When Fe4N in Pm-3m is calculated with MACE-MPA-0 (machine-learned potential), the cell volume per atom is 11 Å3/atom. Experimentally, Fe4N (P-43m) has a volume of 10.89 Å³/atom (diffraction). We ran r²SCAN on SnPbC2 in No. 156 (remark: doubtful) and found that its polycrystalline shear modulus in the Voigt-Reuss-Hill approximation is 72.99 GPa, its Young's modulus E in the Hill approximation is 180.8 GPa, its second-order elastic constant C11 is 219.3 GPa, its second-order elastic constant C12 is 80.81 GPa, its second-order elastic constant C13 is 45.96 GPa and its second-order elastic constant C33 is 253.6 GPa.